With PBEsol, we obtain for IrCu$_8$ in No. 139 (-1.5% uniaxial strain parallel to [110]) a V/N of 11.7 Å3/atom.
Calculations on W$_3$Sn in No. 223 with PBEsol yield a heat of formation of 0.32 eV atom⁻¹.
Calculations on Ag2Te4TiZn in I-4, No. 82 with PBEsol yield a bulk modulus B of 50 GPa.
Calculations on cinnabar (HgS) in No. 154 (+0.75% uniaxial strain parallel to [0001]) with r2SCAN+D3(BJ) yield a V/N of 24.2 Å3/atom. Experiment gives unstrained HgS (P3221) a volume of 23.55 Å³/atom (diffraction).
With PBEsol+SOC, we obtain for Sr2Sn in Fm-3m an effective mass of electrons of 0.48 m₀.
With PET-OMat-S (machine-learned potential), we obtain for Co2ZnSn in Fm-3m (+2.4% biaxial strain in the (110) plane) an energy relative to the unstrained structure of 11.00 meV per atom and an average in-plane normal stress (+ tensile, − compressive) of 5.109 GPa.
With vdW-DF2, we obtain for Ti$_3$FeRh$_2$ in No. 123 (remark: doubtful) a DOS within ~0.2 eV of E$_F$ of 0.935 states/eV per atom.
Calculations on Lu$_2$O$_2$S in No. 194 with sX-LDA yield a computed band gap of 3.60 eV. When Lu2O2S (P-3m1) is measured, the band gap is 4.48 eV (powder, diffuse reflectance).
With PBEsol, we obtain for Mg2Zn4SSe2Te3 in Pm a V/N of 25.9 Å3/atom.
Calculations on Co$_4$PtNi in No. 191 (under an applied pressure of 12 GPa) with r2SCAN+rVV10 yield a DOS within ~0.2 eV of E$_F$ of 0.743 states/eV per atom, a spin polarisation in the vicinity of the Fermi level of -66.33 % and a largest local spin magnetic moment μ$_{spin}$ of 2.043 Bohr magnetons.
With r2SCAN, we obtain for HfPtGa in No. 187 a DOS within ~0.2 eV of E$_F$ of 0.581 states/eV per atom and a mean carrier speed at the Fermi energy of 4.695 10⁵ m/s.
Calculations on TaRhAuMn in No. 119 with PBEsol yield a D$_{calc}$ of 15.03 g/cm^3, an average distance from each atom to its closest neighbor of 2.732 angstrom, an a of 3.863 angstrom, a c lattice constant of 7.932 angstrom and a mean distance between the gold site and the 12 closest atoms of 2.756 angstrom.
With PET-OMAD-S (machine-learned potential), we obtain for LaRhH$_6$ in No. 166 (remark: doubtful: it relaxed to a cell whose proportions differ from the given one's by over 8%) a V/N of 9.3 Å3/atom.
Calculations on BeHgMg2Te6Zn2 in C2 (+4.5% shear deformation between [100] and [010]) with DD-r2SCANH yield a computed E$_g$ (direct) of 2.236 eV.
Calculations on InGa2As3 in C2221 with r2SCAN yield a heat of formation of -0.42 eV atom⁻¹.
Calculations on CdGa$_4$P$_4$S in No. 160 with PBEsol (remark: without LO-TO splitting) yield a highest-frequency Γ mode without LO–TO splitting of 376 cm^-1.